rev-vdW-DF2 run on PdSe2O5 in C2/c, biaxially strained by -1% in the (010) plane finished: lattice constant a = 12.00 Å, lattice constant b = 5.692 Å, lattice constant c = 7.014 Å, density = 5.009 g/cm³, mean distance to the nearest neighbour = 1.774 Å, shortest distance from Se to its first shell of neighbours = 1.717 Å; vs expt.: PdSe2O5 (C2/c): a = 12.198, b = 5.55, c = 7.2 Å (193 K, X-ray diffraction, on the paper's own axes)
r2SCAN+D3(BJ) run on HfWSe2Te2 in P-6m2 finished: volume = 24.8 Å³ per atom
GGA-PBE run on GeBiSbTe4 in C2/m, biaxially strained by +2% in the (001) plane, cell otherwise fixed finished: energy relative to the unstrained cell = 6.929 meV/atom, mean in-plane stress, positive in tension = 1.649 GPa
WC run on BeZnSeTe in P3m1 finished: calculated smallest direct gap = 1.182 eV
PBE+D3(BJ) run on CuSe in Pmmn finished: formation energy = -0.02 eV per atom; vs expt.: CuSe (P63/mmc): formation enthalpy -39.5 kJ/mol (298 K)
GGA-PBEsol run on trigonal Mg3As2, biaxially strained by -2% in the (10-10) plane (remark: doubtful) finished: mean electronic relative permittivity = 11.14, long-wavelength refractive index (mean over directions) = 3.338
MACE-MPA-0 (machine-learned potential) run on Pt5CoSi2Ge in Pm, +2% biaxial strain in the (001) plane finished: volume = 14.8 Å³ per atom
vdW-DF-cx run on PtZrSe4 in P-3m1, biaxially strained by +1.6% in the (0001) plane, cell otherwise fixed finished: density of states within about 0.2 eV of the Fermi level = 0.137 states/eV per atom